Calculations on Ru₃Ni₃Ge₂Si (space group P6̄2m, no. 189) with DFT (PBEsol) yield a computed energy band gap of 0.00 eV.
With DFT (PBEsol), we obtain for TiNbMoZn (space group P4mm, no. 99) (uniaxial strain ∥ [001]: -1%) a computed energy band gap of 0.00 eV.
Calculations on ordered Sn₀.₂₅Si₀.₃₇₅Ge₀.₃₇₅ (space group Pm, no. 6) (uniaxial strain ∥ [001]: +1%) with HSE06 hybrid DFT yield a computed energy band gap of 0.52 eV.
Measurements on Cd0.5Zn0.5S0.5Se0.5 (wurtzite, P63mc) find a band gap of 2.43 eV (film, 300 K, optical transmission). Calculations on ordered Cd₀.₅Zn₀.₅S₀.₅Se₀.₅ (space group P3m1, no. 156) ((0001) biaxial strain, ε = -1.6%) with HSE06 hybrid DFT yield a computed energy band gap of 2.16 eV.
With B3PW91, we obtain for B7NP6 (space group I-4m2) (-2.4% uniaxial strain along [001]) a computed energy band gap of 1.71 eV.
With HSE06+D3, we obtain for CdAt₂ (space group R3̄m, no. 166) a computed energy band gap of 2.20 eV.
In the lab, unstrained MoP (P-6m2) shows a band gap of 0 eV (a metal, no gap). With rSCAN, we obtain for molybdenum phosphide (space group P6̄m2, no. 187) (under +1.2% shear between [112̄0] and [0001]) a computed energy band gap of 0.00 eV.
Calculations on Cu₂ZnI₃Cl (space group Cm, no. 8) with HSE06 hybrid DFT yield a computed energy band gap of 2.78 eV.